Calculated properties

Crystal & Symmetry & System & Theory & Remark & Result & measured \\
\hline
Co2 Fe2 Pd3 & I4mm & - & PET-OMat-S (machine-learned potential) & - & elastic constant C44 89.88 GPa & - \\
MgCd2ZnTe4 & Cm & +3% shear strain between [100] and [010] & r2SCAN meta-GGA & - & hole mass (harmonic mean over directions) 0.280 m_e; energy relative to the unstrained cell 1.114 meV/atom; shear stress 0.359 GPa & - \\
Y3GaO6 & Cmc21 & +0.5% uniaxial strain along [001] & DFT (PBEsol) & - & calculated band gap 3.7 eV & unstrained Y3GaO6 (Cmc21): band gap 5.49 eV (powder, UV-visible absorption) \\
Cd1 Hg1 Se1 Te1 & P3m1 & uniaxially strained by -1% along [0001] & Stillinger-Weber (force field) & - & energy relative to the unstrained cell 0.601 meV/atom; uniaxial stress, positive in tension -0.628 GPa & - \\
Ag3SBr & R3 & on the lattice of Ag3SI & rSCAN & - & calculated band gap 0.8 eV & Ag3SBr (cubic anti-perovskite, Pm-3m): band gap 0.97 eV (film, photothermal deflection spectroscopy) \\
Al3 Co2 Cu3 & P-6m2 & fixed Rh$_2$Cu$_3$Al$_3$ cell & DFT (PBEsol) & - & net moment 0.1 μB/atom & - \\
Au1 In1 Sb2 & P-4m2 & - & SCAN & - & calculated band gap 0.0 eV & - \\
C1 Mn1 Ta1 & I-4m2 & - & DFT (PBEsol) & not the ground state & calculated band gap 0.0 eV & - \\
AlTaO4 & I41/amd & - & DFT (PBE) & - & calculated band gap 3.8 eV & - \\
O6 Sn2 Ti1 Zr1 & P4/mmm & - & DFT (PBE) & - & hole mass (harmonic mean over directions) 0.372 m_e & - \\
Ge2 Lu1 O6 Ta1 & Fm-3m & - & DFT (PBEsol) & - & lowest optical phonon at the zone centre (negative if imaginary) -266.0 cm⁻¹; mean electronic relative permittivity 8.402 & - \\
TiS2 & P-3m1 & -3% biaxial strain in the (0001) plane & DFT-LDA & - & lowest optical phonon at the zone centre (negative if imaginary) 212.1 cm⁻¹ & - \\
LiNbCl3 & P63/mmc & - & SevenNet-l3i5 (machine-learned potential) & - & volume 30 Å³/atom & - \\
Ga3PAs2 & P3m1 & - & DFT (PBEsol) & - & bulk modulus 74 GPa & - \\
beryllium sulphate (BeSO$_4$) & F-43m & - & r2SCAN meta-GGA & - & calculated band gap 6.7 eV & - \\
Ge2 N4 Si1 & P2$_1$/m & (001) in-plane biaxial strain of +1.5% & LAK & - & calculated smallest direct gap 3.448 eV & - \\
CoPdNi & P3m1 & +3% biaxial strain in the (11-20) plane & DFT (PBEsol) & - & density of states within about 0.2 eV of the Fermi level 1.263 states/eV per atom; mean Fermi velocity 2.970 10⁵ m/s; spin polarisation near the Fermi level -70.82 %; largest spin moment on one atom 1.846 μB; energy relative to the unstrained cell 25.09 meV/atom; mean in-plane stress, positive in tension 10.80 GPa & - \\
Pd1 Ru1 Si2 & Pmn2$_1$ & - & RPBE & doubtful: it includes the strain energy of another functional's geometry & energy of formation -0.6 eV/atom & - \\
Ca2CdSnH8 & P4mm & - & optB88-vdW & - & volume 13 Å³/atom & - \\
Si2N2O & Cmc21 & +1% uniaxial strain along [100] & GW (G0W0@PBE) & - & calculated smallest direct gap 6.895 eV & - \\
Al2 N1 P1 & P-6m2 & - & PBE+D4 & - & hole mass (harmonic mean over directions) 1.194 m_e & - \\
Cs2 Ge1 I6 Sn1 & P4/m & uniaxially strained by -2% along [001] & DFT (PBE) & doubtful & energy relative to the unstrained cell 1.869 meV/atom & - \\
rhombohedral barium titanium oxide & - & +2.4% (0001) biaxial strain, out-of-plane dimension fixed & r2SCANh & - & calculated smallest direct gap 4.441 eV & unstrained BaTiO3 (tetragonal, P4mm): smallest direct gap 3.05 eV (single crystal, 298 K, from k^2 extrapolation, optical absorption edge) \\
BaSrTi2O6 & Fm-3m & - & PET-OMat-S (machine-learned potential) & doubtful: the cells may differ in a second way, such as a distortion that only some of them made, so their differences needn't come from the stated change & volume 13 Å³/atom & - \\